Within PET-OMat-S (machine-learned potential), fluorite-type LuH2 (No. 225) (-2% biaxial strain in the (001) plane) is found to have a volume of 10.3 Å³ per atom. As measured, unstrained LuH2 (Fm-3m) has a volume of 10.62 Å³/atom (diffraction).
Within DFT-PBEsol, ordered Hf0.75Ti0.25N (No. 221) (-1.2% uniaxial strain along [111]) is found to have a volume of 10.9 Å³ per atom.
Within PET-OMAD-S (machine-learned potential), Ru3Cu (No. 25) is found to have a volume of 12.9 Å³ per atom.
Within PET-OMAD-S (machine-learned potential), CuTlSe2 (I-42d) (-2.25% biaxial strain in the (110) plane) is found to have a volume of 24.5 Å³ per atom. Experiment gives unstrained CuTlSe2 (I-42d) a volume of 24.81 Å³/atom (diffraction).
Within DFT-PBE, Hf3TaNb2C6 (No. 164) (+2.4% biaxial strain in the (11-20) plane) is found to have a volume of 12.3 Å³ per atom.
ZrTa2Nb2N5 (No. 166) was studied in vdW-DF-cx, where its volume equals 10.9 Å³ per atom.
ordered Ge0.25Si0.75O2 (No. 65) (-1.5% biaxial strain in the (010) plane) was studied in PET-MAD-S 1.6 (machine-learned potential), where its volume equals 7.9 Å³ per atom.
Ba4BiAs (No. 63) was studied in PET-OMAD-S (machine-learned potential), where its volume equals 39.7 Å³ per atom.
Pb2MoO5 (C2/m) was studied in PET-OMat-S (machine-learned potential), where its volume equals 18.4 Å³ per atom. In experiments on it, the volume is 16.98 Å³/atom (diffraction).
Bi2SbSe3 (No. 156) (+2% biaxial strain in the (0001) plane) was studied in DFT (LDA), where its volume equals 28.1 Å³ per atom.
Within DFT-PBE, rock-salt SiC (No. 225) (+1% biaxial strain in the (001) plane) is found to have a volume of 8.4 Å³ per atom. As measured, unstrained SiC (R3m) has a volume of 10.35 Å³/atom (diffraction).
Within DFT (LDA), GaAlBAs3 (P3m1) is found to have a volume of 19.3 Å³ per atom.